{"compound": "SiC", "space_group": "R-3m, no. 166", "experiment": "SiC (3C (zinc blende), F-43m): highest zone-centre phonon = 797.5 cm⁻¹ (292 K, FTIR reflectance)", "method": "AM05", "remark": "without LO-TO splitting", "maximum zone-center phonon frequency (no LO-TO splitting) [cm^-1]": 940}
{"compound": "Cr3GeO8", "space_group": "Pmmm, no. 47", "method": "PET-OMat-S (machine-learned potential)", "remark": "without LO-TO splitting", "maximum zone-center phonon frequency (no LO-TO splitting) [cm^-1]": 744}